| Crystal | Space group | Case | Method | Remark | Highest Γ-point phonon frequency [cm-1] | experiment |
|---|---|---|---|---|---|---|
| LuScZnIn | I4/mmm, tetragonal | under biaxial strain of +3% in the (110) plane | GGA-PBEsol | without LO-TO splitting | 206 | - |
| NiCuTe | F-43m | at 15 GPa | SevenNet-l3i5 (machine-learned potential) | without LO-TO splitting | 212 | - |
| K2SnHfSe4 | P2/m, monoclinic | applied [100]–[010] shear of +1.12% | SOGGA | without LO-TO splitting | 183 | - |
| Hf4IrAu | P4/mmm, tetragonal | uniaxially strained by +3% along [001] | PET-OMat-S (machine-learned potential) | without LO-TO splitting | 163 | - |
| W3Al4 | I4/mmm, tetragonal | - | SevenNet-0 (machine-learned potential) | without LO-TO splitting | 281 | - |
| RbClF6 | R-3m | on the lattice of RbBrF6 | r²SCAN+D3(BJ)-ATM | without LO-TO splitting | 584 | - |
| Hf2Ta3Pt | R-3m, rhombohedral | fixed Hf2V3Pt cell | HSE | without LO-TO splitting | 327 | - |
| Au2Cu2SnSb | I4mm | +2% biaxial strain in the (001) plane, other dimensions held | MACE-MPA-0 (machine-learned potential) | without LO-TO splitting | 145 | - |
| HfSnS2 | R-3m, rhombohedral | - | PET-OMat-S (machine-learned potential) | without LO-TO splitting | 351 | - |
| MgBeZnSe3 | P3m1, trigonal | - | r²SCAN | without LO-TO splitting | 517 | - |
| Sn4TiS4Se6 | P3m1 | +2.25% biaxial strain in the (0001) plane | rVV10 | without LO-TO splitting | 291 | - |
| Cu2ZnSnS3Se | P1, triclinic | - | r²SCAN | without LO-TO splitting | 333 | - |
| Ta3Au | Pm-3n, cubic | fixed Hf3Au cell | r²SCAN | without LO-TO splitting | 192 | - |
| chalcopyrite AgGaSe2 | I-42d | - | MACE-MPA-0 (machine-learned potential) | without LO-TO splitting | 215 | highest zone-centre phonon 252 cm⁻¹ (by infrared spectroscopy) |
| ordered Hf0.25Zr0.75C | Cm, monoclinic | fixed HfZr3B4 cell | PET-OMAD-S (machine-learned potential) | without LO-TO splitting | 501 | - |
| Sc3In2N5 | C2/m | - | PET-MAD-S 1.6 (machine-learned potential) | without LO-TO splitting | 615 | - |